NaLaZr2O6 in Pmma, +2.4% (010) biaxial strain by CHGNet 0.3.0 (machine-learned potential) => elastic strain energy 12.06 meV per atom, ⟨σ∥⟩ (tension positive) 5.737 GPa
WMoO6 in P21, +0.75% axial strain in the [100] direction by r²SCAN (remark: doubtful: the cells may differ in a second way, such as a distortion that only some of them made, so their differences needn't come from the stated change) => cell parameter along the b axis 7.577 Å, lattice constant c 7.345 Å, mean strain normal to the load axis -0.312 %
MgCd2ZnS4 in P3m1, ε = +2% along [1-100], all other strain components zero by r²SCAN => computed band gap 1.95 eV
TiTaW2 in P4/mmm by DFT-LDA => N(E) within ~0.2 eV of EF 1.159 states/eV per atom, average Fermi velocity 5.060 10⁵ m/s
Fe3Co7 in Amm2, -1% biaxial strain in the (001) plane by GGA-PBEsol => N(E) within ~0.2 eV of EF 1.321 states/eV per atom, max. atomic spin moment ms 2.271 Bohr magnetons, ⟨σ∥⟩ (tension positive) -3.328 GPa
CdGeO3 in R-3c, +2% biaxial strain in the (0001) plane, other dimensions held by GGA-PBEsol => lowest q = 0 optical phonon frequency ν_opt (minus sign if imaginary) 43.06 1/cm
InSbTe3, 2D form, fixed BiSbTe3 cell by RPBE => E_vac − EF 5.04 eV
PdTa2S4Se2, 2D form, isotropic in-plane strain of +1% by GGA-PBEsol => N(E) within ~0.2 eV of EF 0.135 states/eV per atom
PbMg2SeTe2 in Imm2, ε = +2% along [010], all other strain components zero by SCAN => elastic strain energy 2.149 meV per atom, uniaxial stress σ (positive in tension) 1.007 GPa
SrBaRu2O6 in Fm-3m by r²SCAN => N(E) within ~0.2 eV of EF 0.260 states/eV per atom, spin polarization ratio near the Fermi energy -54.98 %
rutile NiF2 in P42/mnm, +1.6% biaxial strain in the (001) plane by r²SCAN => average volume per atom 11.2 A^3/atom [experimental value: unstrained NiF2 (P42/mnm): volume = 11.11 Å³/atom (diffraction)]
zinc-blende CdTe, -0.5% axial strain in the [001] direction by Stillinger-Weber (force field) (remark: without LO-TO splitting) => highest phonon wavenumber at q = 0 (without LO–TO splitting) 170 1/cm [experimental value: unstrained CdTe (F-43m): highest zone-centre phonon = 141 cm⁻¹ (Raman scattering)]